## Bi2S2Te in R3m
rev-vdW-DF2 results
mean atomic volume: 28.6 Å³/atom

## rhombohedral KScTe2 in R-3m, with the lattice vectors of RbScTe2
PET-OMat-S (machine-learned potential) results
B_0: 23 GPa

## tetragonal ditantalum silicide in I4/mcm
DFT (PBEsol) results
DOS near E_F (about ±0.2 eV): 0.551 states/eV per atom

## monoclinic CF2OS in P2_1/c
vdW-DF2 results
mean atomic volume: 15.2 Å³/atom

## monoclinic H2MnO2 in C2/m, -1% (001) biaxial strain
vdW-DF-C09 results
mean atomic volume: 8.1 Å³/atom
measured: unstrained H2MnO2 (P-3m1): volume 8.20 Å³/atom (300 K, diffraction)

## monoclinic MnGeO4 in C2/m
DFT (r2SCAN) results
remark: doubtful
electron band mass: 1.06 m0

## orthorhombic VWO4 in Pmc2_1
hybrid DFT (HSE06) results
remark: doubtful: it includes the strain energy of another functional's geometry
formation enthalpy: -2.23 eV atom⁻¹

## tetragonal Nb7Sn in I4/mmm, +2.4% biaxial (110) strain at constant perpendicular cell length
hybrid DFT (HSE06) results
calculated band gap E_g: 0.00 eV

## monoclinic HfSnPt2S8 in P2/m, with the lattice vectors of TiSnPt2S8
rVV10 results
DOS near E_F (about ±0.4 eV): 0.188 states/eV per atom
arithmetic mean of the Voigt and Reuss shear moduli: 30.00 GPa
Hill-averaged Young's modulus: 76.66 GPa
Poisson's ratio (Voigt–Reuss–Hill average): 0.278

## C8H16N2O8S2 in P-1, -1% uniaxial strain along [001]
PET-MAD-S 1.6+D3(BJ) (machine-learned potential) results
mean atomic volume: 8.8 Å³/atom
measured: unstrained C8H16N2O8S2 (P-1): volume 9.32 Å³/atom (295 K, diffraction)

## RbBrI6 in R-3m
hybrid DFT (HSE06) results
calculated band gap E_g: 1.81 eV

## δ-AuSn, +2% (0001) biaxial strain
hybrid DFT (HSE06) results
calculated band gap E_g: 0.00 eV
measured: unstrained AuSn (B8_1, P63/mmc): band gap 0 eV (a metal, no gap)

## Li2CdTe2 in P21/m
DFT (r2SCAN) results
mean atomic volume: 27.5 Å³/atom

## tetragonal Sr2TcO4 in I4/mmm
DFT (r2SCAN) results
mean atomic volume: 13.7 Å³/atom

## YAgO2 in P63/mmc
HSEsol results
calculated band gap E_g: 3.91 eV

## Ru2NiCu5 in P3m1
DFT (LDA) results
remark: doubtful: it includes the strain energy of another functional's geometry
formation enthalpy: 0.18 eV atom⁻¹

## orthorhombic SnZrO3 in Amm2, -0.5% (010) biaxial strain
hybrid DFT (HSE06) results
calculated minimum direct band gap: 3.424 eV
orientationally averaged effective hole mass (harmonic average): 0.537 m0
elastic strain energy: 0.562 meV per atom
avg. in-plane stress (+ = tension): -0.971 GPa

## HfZrS2Te2, free-standing 2D crystal, uniaxial strain ε_yy = +1.5%, y in-plane and ⊥ shortest lattice vector
DFT (r2SCAN) results
remark: doubtful
vacuum work function: 5.04 eV

## tetragonal CrFePt6 in P4/mmm, -1.6% (110) biaxial strain
DFT (PBEsol) results
mean atomic volume: 14.2 Å³/atom

## Hf2S3Se in Fmm2, at 12 GPa
DFT (r2SCAN) results
DOS near E_F (about ±0.2 eV): 0.397 states/eV per atom

## monoclinic La2ScInO6 in P2_1/c
evGW0@r2SCAN results
calculated minimum direct band gap: 5.732 eV

## tetragonal Ru4AuGa5 in P4/mmm
r2SCAN+SOC results
mean atomic volume: 14.0 Å³/atom

## rhombohedral CaSbO3 in R-3, with the lattice vectors of CaBiO3
DFT (PBEsol) results
lowest photon energy hν with α ≥ 10 μm⁻¹: 1.817 eV
R at 589 nm: 28.86 %
real part of the complex refractive index at 589 nm: 2.821
extinction coefficient k at 589 nm: 1.123
real part of the complex refractive index at 193 nm: 1.749
extinction coefficient k at 193 nm: 1.081

## monoclinic Pb3GeTeSSe2 in C2/m
SOGGA results
calculated band gap E_g: 0.29 eV

## C5H3Cl2HgI2P in C2/c
MACE-MPA-0+D3(BJ) (machine-learned potential) results
B_0: 9 GPa

## YCuCoP2 in I-4m2
hybrid DFT (HSE06) results
DOS near E_F (about ±0.2 eV): 0.211 states/eV per atom

## hexagonal ordered GaTe0.5Se0.5 in P6_3mc
DFT (LDA) results
mean atomic volume: 26.1 Å³/atom

## cubic C4H12Br4FeAs in F-43m, [001], [110] shear strain component = +1.5%
HSE06+D3 results
avg. NN distance r_NN: 1.411 Å
shortest center-to-vertex distance in the Br coordination polyhedron: 2.343 Å
maximum distance from Br to its first-shell neighbors: 2.346 Å

## β-cristobalite silicon(IV) oxide in I-42d
DFT (r2SCAN) results
electron band mass: 0.55 m0
measured: SiO2 (amorphous): electron mass 0.5 m_e (film, tunnelling effective mass, thermally grown thin oxide, Fowler-Nordheim tunnelling)

## hexagonal TiPdNiAl in P-6m2, +2% biaxial (10-10) strain at constant perpendicular cell length
DFT (r2SCAN) results
avg. NN distance r_NN: 2.523 Å
shortest center-to-vertex distance in the Ti coordination polyhedron: 2.680 Å
maximum distance from Ti to its first-shell neighbors: 3.022 Å

## TaMoS2Se2, free-standing 2D crystal
MS2 results
DOS near E_F (about ±0.2 eV): 0.521 states/eV per atom

## hexagonal CuZn2Ge in P6_3/mmc
DFT (PBEsol) results
DOS near E_F (about ±0.2 eV): 0.355 states/eV per atom